[vdW-DF-cx] Ti5Ni3 (P4/mmm): calculated band gap = 0.0 eV
[HSE06@PBE] CaPbSn2O6 (P4/mmm, no. 123): calculated band gap = 3.4 eV
[rev-vdW-DF2] In2AgAu3Sn3 (P3m1): calculated band gap = 0.0 eV
[HSE06 hybrid DFT] ordered Sc0.2Al0.8N (Immm, no. 71), -2.4% (001) biaxial strain: calculated band gap = 2.8 eV [lab value: Sc0.2Al0.8N (alloy, P63mc): band gap 5.0 eV (film, absorption edge from spectroscopic ellipsometry)]